First-principles data

Compound  Space group  Case  Method  Remark  Net moment [μB per atom]  lab value
gadolinium dicarbide  C2/c  -  HSE12s  -  2.35  -
Sr3Fe3Si2NbO14  P321  spins up-up-down  OFR2  -  0.22  -
W2CoPt9  P4/mmm  -  LDA (VWN)  -  0.13  -
Na5Co2S4Br  I4mm  -  optPBE-vdW  -  0.00  -
MnFe2Ni  P4/mmm  -  AM05  doubtful  0.71  -
FeV2TeO5  Cm  -  r2SCAN+rVV10  -  0.66  -
CeBiTe  P4/nmm  -3% biaxial strain in the (100) plane  r2SCAN  doubtful: the cells may be in different spin or electronic states, so their differences needn't come from the stated change  0.27  -
Fe12Si5  R32  -  EV93  -  1.49  -
Co4PtNi3  C2/m  -2.25% biaxial strain in the (100) plane, other dimensions held  r2SCAN  -  1.21  -
TiMnTe4  C2/m  -  HSE06  -  0.55  -
MnFeZrGe2  I-4m2  at 1.5 GPa  LDA  -  0.68  -
CaMoF6  Fm-3m  -  PBEsol  -  0.25  -
chromous chloride  Cmc2_1  -  PBEsol+SOC  not the ground state  1.33  -
CoPt3  C2/m  spins parallel  PBEsol  -  0.68  Co0.25Pt0.75 (Pm-3m): saturation moment per atom = 0.7 μB
LaCoSi  P4/nmm  -  PBEsol  -  0.10  -
Fe3CoPd2  C2/m  -  PBEsol  -  1.74  -